AuGa2 (Fm-3m)
functional: DFT-LDA
V/N: 18.5 Å3/atom
lab value: volume 18.57 Å³/atom (diffraction)

stishovite (silica)
functional: PET-OMAD-S (machine-learned potential)
V/N: 7.9 Å3/atom
lab value: volume 7.77 Å³/atom (300 K, diffraction)

PtS (P42/mmc), +1% uniaxial strain along [001]
functional: SevenNet-0 (machine-learned potential)
V/N: 19.1 Å3/atom
lab value: unstrained PtS (P42/mmc): volume 18.36 Å³/atom (diffraction)

hexagonal magnesium diboride, under uniaxial strain of -1% in the [11$\bar{2}$0] direction
functional: DFT (PBEsol)
V/N: 9.4 Å3/atom
lab value: unstrained MgB2 (P6/mmm): volume 9.68 Å³/atom (diffraction)

δ′-NbN (P63/mmc)
functional: DFT-LDA
V/N: 10.5 Å3/atom
lab value: volume 10.55 Å³/atom (diffraction)

cristobalite-type boron arsenate (I$\bar{4}$, #82), biaxial ε$_{∥}$ = +0.5%, (001) plane
functional: r2SCAN meta-GGA
V/N: 11.6 Å3/atom
lab value: unstrained BAsO4 (I-4): volume 11.26 Å³/atom (diffraction)

half-Heusler TiNiGe (F-43m), at 3 GPa
functional: DFT-LDA
V/N: 13.9 Å3/atom

rubidium hexachloroplumbate (Rb$_{2}$PbCl$_{6}$) (Fm$\bar{3}$m, #225)
functional: r2SCAN meta-GGA
V/N: 30.1 Å3/atom
lab value: volume 29.43 Å³/atom (diffraction)

cubic boron arsenide (F$\bar{4}$3m, #216), biaxial ε$_{∥}$ = +1%, (001) plane
functional: PBE+D4
V/N: 13.8 Å3/atom
lab value: unstrained BAs (F-43m): volume 13.63 Å³/atom (diffraction)

NaCl-type barium sulfide, biaxial ε$_{∥}$ = -0.8%, (110) plane
functional: CHGNet 0.3.0 (machine-learned potential)
V/N: 33.1 Å3/atom
lab value: unstrained BaS (Fm-3m): volume 32.58 Å³/atom (diffraction)

TaW$_{3}$ (Cmmm, #65)
functional: PET-MAD-S 1.6 (machine-learned potential)
V/N: 16.4 Å3/atom

AlB2-type zirconium diboride (P6/mmm, #191), under uniaxial strain of -0.8% in the [11$\bar{2}$0] direction
functional: DFT (PBE)
V/N: 10.2 Å3/atom
lab value: unstrained ZrB2 (P6/mmm): volume 10.18 Å³/atom (diffraction)

B2 MgAg (Pm$\bar{3}$m, #221), pressure: 10 GPa
functional: r2SCAN meta-GGA
V/N: 16.1 Å3/atom
lab value: MgAg (Pm-3m) at ambient pressure: volume 16.85 Å³/atom (diffraction)

2H-silicon carbide (P6$_{3}$mc, #186)
functional: DFT (PBE)
V/N: 10.5 Å3/atom
lab value: volume 10.34 Å³/atom (diffraction)

BAlN2 (R-3m)
functional: DFT-LDA
V/N: 6.6 Å3/atom

Sc$_{3}$AlN$_{4}$ (I4/mmm, #139)
functional: PET-OMAD-S (machine-learned potential)
V/N: 10.5 Å3/atom

TaSiC2 (P3m1)
functional: r2SCAN meta-GGA
V/N: 12.3 Å3/atom

HAlO$_{2}$ (Pmn2$_{1}$, #31), biaxial ε$_{∥}$ = +3%, (001) plane
functional: DFT (PBE)
V/N: 7.6 Å3/atom
lab value: unstrained HAlO2 (Pmn21): volume 7.05 Å³/atom (diffraction)

normal spinel magnesium aluminate, biaxial ε$_{∥}$ = -1.5%, (001) plane
functional: rigid-ion Morse (force field)
V/N: 9.3 Å3/atom
lab value: unstrained MgAl2O4 (Fd-3m): volume 9.42 Å³/atom (diffraction)

La2O2Se (P-3m1), +1.5% uniaxial strain along [0001]
functional: DFT (PBEsol)
V/N: 20.2 Å3/atom
lab value: unstrained La2O2Se (P-3m1): volume 20.44 Å³/atom (diffraction)

α-tantalum hemicarbide
functional: r2SCAN meta-GGA
V/N: 13.8 Å3/atom
lab value: volume 13.77 Å³/atom (293 K, diffraction)

TiAl3 (P4/mmm)
functional: PET-OMAD-S (machine-learned potential)
V/N: 16.0 Å3/atom

half-Heusler ScPdSb (F-43m)
functional: DFT (PBEsol)
V/N: 20.8 Å3/atom

ScAlN$_{2}$ (R$\bar{3}$m, #166)
functional: DFT-LDA
V/N: 9.5 Å3/atom